First-principles data

Hf3SnS8, nanosheet | PBE | ionisation energy 6.5 eV
CaTiO3 (#221) | PBE | VRH shear modulus G 103.8 GPa | polycrystalline Young's modulus (Hill) 260.4 GPa | elastic stiffness coefficient c11 334.7 GPa | elastic stiffness coefficient c12 97.68 GPa | elastic stiffness coefficient c44 95.00 GPa [measured: CaTiO3 (perovskite, Pnma): shear modulus 104 GPa (isotropic aggregate)]
α-quartz SiO2 (P3221), +1.2% biaxial strain in the (0001) plane | PBEsol | energy relative to the unstrained structure 0.448 meV/atom | mean biaxial stress (tension positive) 0.853 GPa
WMoN2 (P-3m1) | PBE | cell volume per atom 10 Å3/atom
rutile SnO2 (#136), ε_biax = +2% in the (001) plane | HSE06@PBE | calculated electronic band gap 2.2 eV [measured: unstrained SnO2 (P42/mnm): band gap 3.47 eV (298 K)]
WMo (Ama2) | r2SCAN | maximum first-shell bond length around tungsten 3.098 Å
AlB5P6 (#8) | AM05 | harmonic mean of the directional hole effective masses 0.299 m_e
FeRu (#129) | PBEsol | ΔHf 0.1 eV per atom
rutile-type WO2, ε_biax = -2.4% in the (001) plane | LDA | energy relative to the unstrained structure 28.95 meV/atom | mean biaxial stress (tension positive) -17.76 GPa
TaSbO5 (#63) | PBEsol | B0 206 GPa
Lu2Sc2Si3 (#187) | PBE (remark: doubtful: the cell isn't fully relaxed) | cell volume per atom 25 Å3/atom
CSi9 (#82) | HSE03 | calculated electronic band gap 1.2 eV
FePtPdNi (#47), ε_biax = +3% in the (001) plane | PBE | mean density of states in a window of roughly ±0.2 eV centred on EF 0.904 states/eV per atom | ⟨vF⟩ 2.841 10⁵ m/s | spin polarization near the Fermi level -58.00 % | highest spin moment of any atom 3.212 Bohr magnetons | energy relative to the unstrained structure 16.75 meV/atom | mean biaxial stress (tension positive) 6.091 GPa
CuPt-ordered In0.5Ga0.5P | PBE | lowest optical-branch frequency at the BZ center (negative for an imaginary mode) 65.08 1/cm
B1 RbBr, ε_biax = +3% in the (110) plane, all other strains zero | GW (G0W0@PBE) | calculated direct band gap 6.491 eV [measured: unstrained RbBr (rocksalt, Fm-3m): band gap 7.4 eV]
In8Te2Se5S, sheet, +3% uniaxial strain in its plane, at right angles to a shortest lattice vector | PBEsol | calculated direct band gap 1.304 eV
PtIr3SiGe3 (#6) | SevenNet-l3i5 (machine-learned potential) | B0 173 GPa
zinc-blende GaAs (#216) | PET-OMat-S (machine-learned potential) | cell volume per atom 24 Å3/atom [measured: volume 22.59 Å³/atom (diffraction)]
CoNi4Cu5 (#187), ε_biax = +3% in the (0001) plane, all other strains zero | PBEsol | magnetization M 0.2 μ_B/atom
CdZrNi2In (#65) | PBEsol | calculated electronic band gap 0.0 eV
ordered InTe0.5S0.5 (#69), ε_biax = -2% in the (100) plane | r2SCAN | maximum first-shell bond length around sulfur 2.505 Å | strain perpendicular to the (100) plane 0.870 %
In5Ga3N8 (P-4), -0.5% biaxial strain in the (001) plane | PBE | energy relative to the unstrained structure 0.404 meV/atom | mean biaxial stress (tension positive) -0.832 GPa
Pt8In2P (P4/mmm) | PBE | cell volume per atom 16 Å3/atom
GaI3O9 (#173) | r2SCAN | cell volume per atom 15 Å3/atom [measured: volume 14.56 Å³/atom (290 K, diffraction)]
RbNaH2O2 (Pm), +3% biaxial strain in the (001) plane | PBE0 | calculated direct band gap 4.815 eV
Ca3Sn2Te7 (#139), under 2 GPa pressure | MACE-MPA-0 (machine-learned potential) | cell volume per atom 34 Å3/atom
Mg3AsBi (#67), under 2 GPa pressure | PET-OMat-S (machine-learned potential) | cell volume per atom 26 Å3/atom
ordered Sc0.5In0.5N (#166) | optB88-vdW | average electron effective mass 0.73 m_e
tetragonal BaTiO3 (#99) | LDA | average electron effective mass 0.56 m_e [measured: electron mass 6.5 m_e (n-type)]
ordered Sn0.75Ge0.25S (#8) | r2SCAN | harmonic mean of the directional hole effective masses 0.450 m_e
Ti3Al5 (#47), ε_biax = +3% in the (001) plane, all other strains zero | PBE | mean density of states in a window of roughly ±0.2 eV centred on EF 0.626 states/eV per atom | energy relative to the unstrained structure 20.90 meV/atom | mean biaxial stress (tension positive) 6.720 GPa
TaNbO5 (#6) | r2SCAN (remark: doubtful) | harmonic mean of the directional hole effective masses 2.136 m_e